AlB$_{2}$ (P6/mmm) | LAK | mean atomic volume 8.4 Å³ per atom
SrPb$_{2}$S$_{3}$ (P$\bar{3}$m1) | PBEsol | mean atomic volume 26.2 Å³ per atom
CaIn$_{2}$O$_{4}$ (Cmcm) | r2SCAN+D4 | mean atomic volume 12.6 Å³ per atom
TiTa$_{2}$W$_{3}$ (Amm2) | PBEsol | mean atomic volume 16.3 Å³ per atom
Cs2SICl3Br2 (Fmm2) | PET-MAD-S 1.6 (machine-learned potential) | mean atomic volume 34.3 Å³ per atom
BCl (P4$_{2}$/nmc) | r2SCAN+D3(BJ) | mean atomic volume 21.5 Å³ per atom; vs experimental value: volume 22.29 Å³/atom (diffraction)
rhombohedral BaTiO$_{3}$ (R3m), at 5 GPa | PBEsol | mean atomic volume 12.3 Å³ per atom; vs experimental value: BaTiO3 (R3m) at ambient pressure: volume 12.84 Å³/atom (diffraction)
BaLa$_{3}$Pd (Pm$\bar{3}$m) | PBEsol | mean atomic volume 38.8 Å³ per atom
CdAs$_{2}$ (I4$_{1}$22) | r2SCAN | mean atomic volume 25.5 Å³ per atom
Ru$_{2}$GaAl (P4/mmm) | LDA | mean atomic volume 13.0 Å³ per atom
MgScHf (P4/nmm) | HSE06 | mean atomic volume 23.3 Å³ per atom
Ba$_{2}$AgAuSb$_{2}$ (Pc) | PET-MAD-S 1.6 (machine-learned potential) | mean atomic volume 31.8 Å³ per atom
AgTlInAlF$_{6}$ (F$\bar{4}$3m) | rMS-RPBEl | mean atomic volume 16.5 Å³ per atom
VS (Cm) | HSE06 (remark: doubtful: a missing or small moment may come from starting with too little spin, or none) | mean atomic volume 13.5 Å³ per atom; vs experimental value: VS (P63/mmc): volume 14.21 Å³/atom (diffraction)
Ta$_{2}$HfW$_{5}$ (P$\bar{4}$m2) | PBEsol+SOC | mean atomic volume 16.4 Å³ per atom
CuAu-I ordered InGaAs$_{2}$ | PBEsol | mean atomic volume 25.3 Å³ per atom